We ran PBEsol on W3MoO12 in Amm2 and found that its a-axis length is 5.320 Å, its lattice parameter b is 10.64 Å, its lattice constant c is 7.874 Å, its mass density is 6.255 g/cm3 and its average nearest-neighbor distance is 1.826 Å. When NbZrO4 in P4/mmm (+3.6% uniaxial strain along [110]) is calculated with PBEsol, the cell volume per atom is 10.7 Å^3/atom. When MgTaNbO6 in P-42_1m (+3% biaxial strain in the (100) plane) is calculated with SevenNet-l3i5+D3(BJ) (machine-learned potential), the cell volume per atom is 11.9 Å^3/atom. We ran PBE+D3(BJ) on antimony trisulfide in P-3m1 and found that its bulk modulus B_0 is 37 GPa. When Sb2S3 (Pnma) is measured, the bulk modulus is 27.2 GPa (300 K, synchrotron powder XRD). When HfZr3O8 in Amm2 is calculated with rev-vdW-DF2, the computed band-gap energy is 4.11 eV. When Sr2AlBiO6 in P4/mmm is calculated with PBE (remark: doubtful), the density of states N(E) averaged over approximately E_F ± 0.2 eV is 0.158 states/eV per atom. When PdNi3GeSi3 in Pm is calculated with PBEsol (remark: doubtful: it includes the strain energy of another functional's geometry), the ΔE_f is -0.51 eV atom⁻¹. We ran BLYP on ReO3-type tungsten trioxide (-1.5% biaxial strain in the (001) plane) and found that its computed band-gap energy is 0.46 eV. Experimentally, unstrained WO3 (P21/c) has a band gap of 2.7 eV (indirect). We ran PBEsol on HfZrTi2O8 in Pm and found that its cell volume per atom is 18.7 Å^3/atom. When Pt3Cd3SnSb in Pm (+2% biaxial strain in the (100) plane) is calculated with PBE, the a-axis length is 6.530 Å, the lattice parameter b is 3.864 Å, the lattice constant c is 6.897 Å, the mass density is 11.12 g/cm3, the average nearest-neighbor distance is 2.734 Å and the minimum first-shell distance around Sn is 2.634 Å. When NaAg4Sb2 in R-3m is calculated with PBE+SOC, the density of states N(E) averaged over approximately E_F ± 0.2 eV is 0.287 states/eV per atom. We ran PBEsol on a 2D form of iron phosphorus trisulfide (remark: doubtful) and found that its maximum spin magnetic moment on a single atom is 2.673 Bohr magnetons. We ran PBEsol on Al2PAs in R3m (remark: without LO-TO splitting) and found that its maximum zone-center phonon frequency (no LO-TO splitting) is 415 cm-1. We ran PBEsol on a sheet of ScGe2SbSe5 (remark: doubtful) and found that its CBM depth below vacuum is 4.17 eV. We ran HSE06@PBE on Ba3Sn2 in P4_32_12 (-1% uniaxial strain along [001]) (remark: doubtful: the k-points may have missed a band edge, or a crossing of bands) and found that its computed band-gap energy is 0.87 eV. We ran PBE+D3+SOC on matlockite-type SrFBr (+5.4% shear strain between [001] and [110]) and found that its computed minimum direct band gap is 4.957 eV. When TiSiC2 in R3m (on the lattice of HfSiC2) is calculated with PBEsol, the average nearest-neighbor distance is 2.002 Å and the ⟨d⟩ from the Ti site to its 4 NNs is 2.083 Å. We ran PBEsol on ScCo4Al8 in I4/mmm (+1.6% biaxial strain in the (110) plane, other dimensions held) and found that its density of states N(E) averaged over approximately E_F ± 0.4 eV is 0.663 states/eV per atom, its E(ε) − E(0) is 7.002 meV/atom and its direction-averaged in-plane stress σ_ip (positive for tension) is 5.068 GPa. When GaAlSb2 in C2/m (+1% biaxial strain in the (001) plane) is calculated with PET-OMAD-S (machine-learned potential), the cell volume per atom is 22.9 Å^3/atom. We ran PET-OMat-S (machine-learned potential) on Fe2CoPd in Cmmm (-1% biaxial strain in the (010) plane) and found that its cell volume per atom is 12.7 Å^3/atom. When Al2MnCu in P4/mmm is calculated with LDA, the magnetic moment per atom is 0.52 Bohr magnetons per atom. We ran PBE on Ga2YB3N6 in P3m1 and found that its mass density is 4.963 g/cm3, its average nearest-neighbor distance is 1.717 Å, its a-axis length is 2.970 Å, its lattice constant c is 15.11 Å and its ⟨d⟩ from the Y site to its 3 NNs is 2.093 Å. When NbTi3O8 in C222 is calculated with PBE, the cell volume per atom is 12.1 Å^3/atom. When InGaSe2 in R3m is calculated with optB88-vdW, the ΔE_f is -0.57 eV atom⁻¹. We ran LDA on Sc2VN3 in P-3m1 (+3.6% uniaxial strain along [11-20]) and found that its mean strain normal to the load axis is -0.752 %. We ran PET-OMat-S (machine-learned potential) on MoSiC2 in P6_3mc and found that its bulk modulus B_0 is 199 GPa. When Zr6GaSn in P-6m2 (-1% biaxial strain in the (0001) plane) is calculated with PBE, the strain along the (0001) plane normal is 0.656 %. We ran PBE on BaPbRu2O6 in I-42m and found that its mass density is 8.209 g/cm3, its average nearest-neighbor distance is 2.152 Å, its a-axis length is 5.663 Å, its lattice constant c is 8.108 Å and its ⟨d⟩ from the Ba site to its 12 NNs is 2.851 Å. We ran TPSS on HfZr3C2N2 in Cm and found that its density of states N(E) averaged over approximately E_F ± 0.2 eV is 0.253 states/eV per atom. We ran PBE on Ge3SiO8 in Cmmm (+1.5% biaxial strain in the (100) plane) and found that its lowest ω_opt(Γ) (< 0 if imaginary) is 172.0 cm-1, its direction-averaged optical dielectric constant is 4.394 and its long-wavelength index of refraction (isotropic average) is 2.096. We ran LDA on WSeO6 in P6/mmm and found that its mass density is 5.487 g/cm3, its average nearest-neighbor distance is 1.838 Å, its a-axis length is 7.163 Å, its lattice constant c is 7.331 Å and its ⟨d⟩ from the Se site to its 6 NNs is 1.856 Å. When skutterudite EuOs4Sb12 (+1% uniaxial strain along [111]) is calculated with CHGNet 0.3.0 (machine-learned potential), the E(ε) − E(0) is 0.007 meV/atom and the applied uniaxial stress (σ > 0 for tension) is 0.030 GPa.